First-principles data

## Y2CI2 [R-3m], neutral C vacancy, 35-atom cell
r2SCAN0 results
remark: doubtful: the k-mesh, or the interpolation on it, may be too coarse
calculated widest gap near the Fermi level: 1.333 eV
calculated gap between filled and empty levels: 1.333 eV
net spin moment of the cell: 2 μB
largest spin moment on one atom: 0.143 μB

## Sr2AlNbO6 [Fm-3m], Y substituting for Sr, 1 in 8
DFT (r2SCAN) results
calculated widest gap near the Fermi level: 3.736 eV
calculated gap between filled and empty levels: 0.000 eV

## HfRb2ClBr5 [I4mm, #107]
hybrid DFT (HSE06) results
calculated widest gap near the Fermi level: 4.355 eV
calculated gap between filled and empty levels: 4.355 eV

## AlZn2CuTe4 [I-42m, #121], Pb at the Al position, substituted fraction x = 1/5
B3LYP results
calculated widest gap near the Fermi level: 0.856 eV
net spin moment of the cell: 1 μB
largest spin moment on one atom: 0.118 μB

## ZnSn2Mg3O6 [Pm, #6]
evGW@r2SCAN results
calculated widest gap near the Fermi level: 3.416 eV
calculated gap between filled and empty levels: 3.416 eV

## In2Al4P3Sb3 [P3m1]
hybrid DFT (HSE06) results
calculated widest gap near the Fermi level: 0.420 eV
calculated gap between filled and empty levels: 0.420 eV

## Cd2GeAs4 [Pnma], Ga substituting for As (3-fold site), 1 in 16
HISS results
calculated widest gap near the Fermi level: 0.845 eV
calculated gap between filled and empty levels: 0.845 eV

## CuRbCs4O2Se [P4/mmm, #123], Ba at the Rb position, substituted fraction x = 1/4
DFT (r2SCAN) results
calculated widest gap near the Fermi level: 0.823 eV
calculated gap between filled and empty levels: 0.000 eV

## scheelite LuPO4
DFT-PBEsol results
calculated widest gap near the Fermi level: 5.837 eV
calculated gap between filled and empty levels: 5.837 eV
measured: LuPO4 (I41/amd): optical gap 8.6 eV (host exciton creation energy)

## ScMg2SbO6 [R3, #146], neutral Mg vacancy (site 2 of 2), supercell size: 40 atoms
DD-r2SCANH results
calculated widest gap near the Fermi level: 4.715 eV
calculated gap between filled and empty levels: 1.118 eV
net spin moment of the cell: 2 μB
largest spin moment on one atom: 0.331 μB

## monoclinic NbAlO4
r2SCANh results
calculated widest gap near the Fermi level: 4.992 eV
calculated gap between filled and empty levels: 4.992 eV

## PtTl2Cl5Br [I4mm, #107], neutral Pt vacancy, supercell size: 36 atoms
hybrid DFT (HSE06) results
calculated widest gap near the Fermi level: 2.706 eV
calculated gap between filled and empty levels: 2.706 eV

## Sn3HfSSe7 [P3m1, #156], Sb at the Se position (site 4 of 7), substituted fraction x = 1/21
HSE06+D3(BJ) results
remark: doubtful: a missing or small moment may come from starting with too little spin, or none
calculated widest gap near the Fermi level: 0.308 eV
calculated gap between filled and empty levels: 0.000 eV
net spin moment of the cell: 0.000 μB
largest spin moment on one atom: 0.000 μB

## Cu2NiSnO4 [P2/m], Co substituting for Cu (site 2 of 2), 12.5% Co
PBE0 results
calculated widest gap near the Fermi level: 1.806 eV
calculated gap between filled and empty levels: 1.806 eV
net spin moment of the cell: 10 μB
largest spin moment on one atom: 2.003 μB

## GeSi4O10 [F222], neutral O vacancy (site 1 of 3), 30-atom cell
GW (G0W0@r2SCAN) results
calculated widest gap near the Fermi level: 7.852 eV
calculated gap between filled and empty levels: 7.852 eV

## pyrite-type GeN2 [Pa-3], Te substituting for Ge, 1 in 8
hybrid DFT (HSE06) results
calculated widest gap near the Fermi level: 1.777 eV
calculated gap between filled and empty levels: 1.777 eV